When HfTi3N4 (R-3m) is calculated with SCAN, the density of electronic states g(E) within roughly 0.2 eV on either side of the Fermi level is 0.379 states/eV per atom.

We ran DFT-PBE on Nb2Mo5 (Fmmm) and found that its calculated band gap is 0.00 eV.

When TaNbC2 (P-6m2) is calculated with DFT-r2SCAN, the density of electronic states g(E) within roughly 0.4 eV on either side of the Fermi level is 0.419 states/eV per atom.

When NaLiNb2O6 (R3) ((0001) plane strained biaxially by +2.4%) is calculated with PET-MAD-S 1.6 (machine-learned potential), the mean atomic volume is 11.8 Å3/atom.

We ran r2SCANh on Sr4RhTaO8 (C2/m) (sheared by +6.75% between the [100] and [010] axes) and found that its calculated direct band gap is 2.382 eV.

When cubic CsPbBr3 (Pm-3m) is calculated with CHGNet 0.3.0+D3(BJ) (machine-learned potential), the mean atomic volume is 42.2 Å3/atom. When CsPbBr3 (Pm-3m) is measured, the volume is 40.45 Å³/atom (diffraction).

We ran DFT-PBEsol on Zr2N (P42/mnm) and found that its density of electronic states g(E) within roughly 0.2 eV on either side of the Fermi level is 0.515 states/eV per atom.

We ran optB86b-vdW on Ta3V7Ge6 (P-62m) (remark: doubtful: it includes the strain energy of another functional's geometry) and found that its ΔH_f is -0.35 eV atom⁻¹.